At the DFT-HSE06 level, GaZnV [P6$_3$/mmc, #194] shows a magnetic moment of 0.72 μB per atom. According to PBEsol+DMFT, Pt$_2$Co$_3$ [P-3m1, #164] ((0001) biaxial strain, ε$_∥$ = +1.5%, ε$_⊥$ = 0) has a largest screened d-shell local moment in the paramagnetic phase of 1.245 Bohr magnetons, a max. d-shell μ$_{inst}$ of 1.785 Bohr magnetons and a quasiparticle mass enhancement factor m*/m$_b$ of 2.542. According to AM05, MgLi$_2$Br$_4$ [Cmmm, #65] (under uniaxial strain of -0.8% in the [010] direction) has a calculated band-gap energy of 4.62 eV. According to DFT-PBEsol, AlTaHf [P6$_3$/mmc, #194] has a c$_{33}$ of 350.5 GPa, a c$_{44}$ of 62.43 GPa, a Poisson's ratio from the Hill-averaged bulk and shear moduli of 0.282, an aggregate compressional wave velocity V$_P$ of 4.641 km s⁻¹, a polycrystalline transverse sound velocity of 2.559 km s⁻¹ and a Debye characteristic temperature from elastic data of 324.8 K. According to MACE-MPA-0 (machine-learned potential), Al$_3$Ni$_2$RhHf$_3$ [P-62m, #189] has a bulk modulus K of 153 GPa. According to PET-MAD-S 1.6 (machine-learned potential), W$_2$VTa [Fm-3m, #225] has an E$_{form}$ of -0.07 eV atom⁻¹. At the DFT (LDA) level, Al$_2$InP$_2$As [Imm2, #44] shows a volume per atom of 22.3 Å3/atom. At the DFT-r2SCAN level, Mn$_5$Ge [R32, #155] (remark: not the ground state) shows a density of states N(E) averaged over approximately E$_F$ ± 0.2 eV of 0.579 states/eV per atom, an electron spin polarization in an energy window around E$_F$ of -22.21 % and a largest local magnetic moment (spin contribution) of 3.670 Bohr magnetons. According to DFT-r2SCAN, Au$_4$Pd$_3$La$_2$ [Fmmm, #69] ((100) biaxial strain, ε$_∥$ = -3%, ε$_⊥$ = 0) has an average nearest-neighbor distance of 2.768 Å, a shortest center-to-vertex distance in the La coordination polyhedron of 3.067 Å and a longest La–neighbour distance in the first coordination sphere of 3.501 Å. At the DFT-HSE06 level, Li$_2$Ge$_2$Se$_3$ [C2/m, #12] shows a unit-cell edge length a of 13.39 Å, a b lattice parameter of 4.108 Å, a c lattice constant of 6.712 Å, a ρ of 3.978 g cm⁻³, an average nearest-neighbor distance of 2.491 Å and a conventional unit-cell parameter β of 116.5 degrees. At the MACE-MPA-0 (machine-learned potential) level, FeMn [P-6m2, #187] (P-6m2 ordering, 56% unlike pairs) shows an E$_{form}$ of 0.12 eV atom⁻¹. At the WC level, Mo$_2$PrSi$_2$C [P4/mmm, #123] (under biaxial strain of -2.25% in the (001) plane) shows a density of states N(E) averaged over approximately E$_F$ ± 0.2 eV of 0.547 states/eV per atom. According to TPSS, Pb$_4$SSe$_2$Te [I-4m2, #119] has a calculated minimum direct band gap of 0.222 eV. According to DFT-r2SCAN, AgMg$_2$Sr [Cmcm, #63] has a volume per atom of 27.0 Å3/atom. At the PET-OMat-S (machine-learned potential) level, ZnEu [Pnma, #62] shows a volume per atom of 27.9 Å3/atom. As measured, ZnEu (Pm-3m) has a volume of 27.61 Å³/atom (diffraction). At the DFT-r2SCAN level, CuSbAs2 [I-42d] (+3% biaxial strain in the (001) plane) shows a volume per atom of 24.8 Å3/atom.